[r²SCAN] CaRuNiSi2 (I-4m2): density of states within about 0.2 eV of the Fermi level = 0.338 states/eV per atom, Drude plasma energy (mean over directions) = 4.310 eV, Drude plasma energy (in the basal plane) = 4.016 eV, Drude plasma energy (along c) = 4.845 eV, resistivity times mean free path, ρλ (mean over directions) = 15.96 10⁻¹⁶ Ω m², resistivity times mean free path, ρλ (in the basal plane) = 17.54 10⁻¹⁶ Ω m²
[PBEsol] Zr4Mo4Al3Ga (No. 38), (001) in-plane biaxial strain of +2.4%, no out-of-plane cell relaxation: density of states within about 0.4 eV of the Fermi level = 0.560 states/eV per atom, mean in-plane stress, positive in tension = 7.755 GPa
[vdW-DF3-opt2] Y3ScPt4 (No. 123): formation energy = -1.23 eV/atom
[r²SCAN+D3(BJ)] VW3Se7Te (P3m1): formation energy = -0.59 eV/atom
[GFN1-xTB (tight binding)] In4P3As (No. 156), uniaxial strain ε = +1.6% along [0001] (remark: without LO-TO splitting): highest zone-center phonon = 339 cm-1
[r²SCAN-L] TaGe (Fm-3m): density of states within about 0.2 eV of the Fermi level = 0.623 states/eV per atom, mean Fermi velocity = 5.821 10⁵ m/s
[rev-vdW-DF2] P2Se (P21/m) (remark: without LO-TO splitting): highest zone-center phonon = 442 cm-1
[vdW-DF2] VF5 (No. 85), under 3 GPa: volume = 12.4 Å³/atom [experiment: VF5 (Pnma) at ambient pressure: volume 14.16 Å³/atom (diffraction)]
[PBEsol] TaNbCo6 (Fm-3m), +1% biaxial strain in the (110) plane: volume = 11.7 Å³/atom
[r²SCAN] cooperite (PtS), under biaxial strain of -0.8% in the (110) plane (remark: without LO-TO splitting): highest zone-center phonon = 480 cm-1
[SevenNet-l3i5+D3(BJ) (machine-learned potential)] Na2AlGaS4 (I-42m): volume = 19.1 Å³/atom
[PBEsol] MgTiRu2 (No. 123): resistivity at 300 K = 15.8 μΩ cm